Computed values

ordered GaSb0.5As0.5 (space group #25), -1% biaxial strain in the (001) plane
functional: MACE-MPA-0 (machine-learned potential)
cell volume per atom: 26.4 Å^3/atom

PtNiGeSi (space group #31), -3% uniaxial strain along [010]
functional: PET-OMat-S (machine-learned potential)
cell volume per atom: 14.5 Å^3/atom

CoWP (space group Pnma), -0.5% uniaxial strain along [010]
functional: DFT-PBEsol
cell volume per atom: 11.8 Å^3/atom

LiAsSe2 (space group #12)
functional: DFT-PBEsol
cell volume per atom: 20.6 Å^3/atom
experiment: LiAsSe2 (Cc): volume 21.74 Å³/atom (100 K, diffraction)

TaNbIr2 (space group P4/mmm), +1.6% biaxial strain in the (001) plane
functional: DFT (r2SCAN)
cell volume per atom: 16.2 Å^3/atom

orthorhombic LaInO3 (space group #62), +2% biaxial strain in the (001) plane
functional: DFT-PBE
cell volume per atom: 14.8 Å^3/atom
experiment: unstrained LaInO3 (Pnma): volume 13.97 Å³/atom (295 K, diffraction)

Ge2SbInS5 (space group P3m1)
functional: rVV10
cell volume per atom: 23.0 Å^3/atom

Y2O2Te (space group #139)
functional: DFT-PBE
cell volume per atom: 19.4 Å^3/atom

hcp Ta (space group #194)
functional: revTPSS
cell volume per atom: 18.2 Å^3/atom
experiment: Ta (P-421m): volume 18.41 Å³/atom (diffraction)

CuGaAsCl (space group #9), -0.75% uniaxial strain along [010]
functional: MACE-MPA-0 (machine-learned potential)
cell volume per atom: 24.0 Å^3/atom

HCrO2 (space group #62)
functional: DFT (LDA)
cell volume per atom: 7.7 Å^3/atom
experiment: HCrO2 (Pmn21): volume 7.82 Å³/atom (diffraction)

WTiV2O8 (space group #10), +1.5% uniaxial strain along [001]
functional: DFT-PBE
cell volume per atom: 10.7 Å^3/atom

ScGaSi2O7 (space group #5), at 5 GPa
functional: DFT-PBEsol
cell volume per atom: 10.6 Å^3/atom

Na4AgCoO4 (space group Pmn21)
functional: PBE+U
cell volume per atom: 14.9 Å^3/atom

PbSi2Ge3 (space group #8), +1.5% biaxial strain in the (100) plane
functional: MACE-MPA-0 (machine-learned potential)
cell volume per atom: 24.9 Å^3/atom

Ge3Si3N8 (space group C2), +4.5% biaxial strain in the (100) plane
functional: PET-OMAD-S (machine-learned potential)
cell volume per atom: 10.8 Å^3/atom

CuAl (space group P3m1)
functional: PET-OMat-S (machine-learned potential)
cell volume per atom: 13.7 Å^3/atom
experiment: CuAl (C2/m): volume 14.03 Å³/atom (diffraction)

Cd3HgZn2S6 (space group Cm), +2.4% uniaxial strain along [100]
functional: Stillinger-Weber (force field)
cell volume per atom: 23.3 Å^3/atom

FePdAgIn (space group #216)
functional: MACE-MPA-0 (machine-learned potential)
cell volume per atom: 16.8 Å^3/atom

Ge3C5 (space group #8), at 6 GPa
functional: GFN1-xTB (tight binding)
cell volume per atom: 12.2 Å^3/atom

Ta2O5 (space group #139), at 10 GPa
functional: DFT-PBE
cell volume per atom: 17.8 Å^3/atom
experiment: Ta2O5 (Pmmm) at ambient pressure: volume 12.73 Å³/atom (diffraction)

CuS (space group P42/mmc), +2% biaxial strain in the (001) plane
functional: DFT-PBEsol
cell volume per atom: 17.8 Å^3/atom
experiment: unstrained CuS (P63/mmc): volume 16.97 Å³/atom (diffraction)

ordered Hf0.5Ti0.5O2 (space group #59), at 2 GPa
functional: DFT-PBEsol
cell volume per atom: 10.1 Å^3/atom

CsBiF4 (space group R-3m)
functional: DFT-PBEsol
cell volume per atom: 19.5 Å^3/atom

HfTa2NbN4 (space group #187)
functional: DFT-PBEsol
cell volume per atom: 10.6 Å^3/atom

MoSSe (space group P-6m2), at 3 GPa
functional: PET-OMAD-S+D3(BJ) (machine-learned potential)
cell volume per atom: 16.8 Å^3/atom

Mg3Cd3SeTe5 (space group #156)
functional: DFT (r2SCAN)
cell volume per atom: 33.3 Å^3/atom

CoNiIn (space group #156)
functional: DFT-PBE
cell volume per atom: 14.1 Å^3/atom

ordered Si0.5Ge0.5 (space group #160), -2% biaxial strain in the (11-20) plane
functional: GFN1-xTB (tight binding)
cell volume per atom: 22.5 Å^3/atom

Sc2V2GeSi (space group P4mm)
functional: PET-OMat-S (machine-learned potential)
cell volume per atom: 16.9 Å^3/atom

HfZr2VN4 (space group #25)
functional: DFT (r2SCAN)
cell volume per atom: 11.4 Å^3/atom

Cs2SnBr2I4 (space group #44)
functional: PET-OMAD-S (machine-learned potential)
cell volume per atom: 40.7 Å^3/atom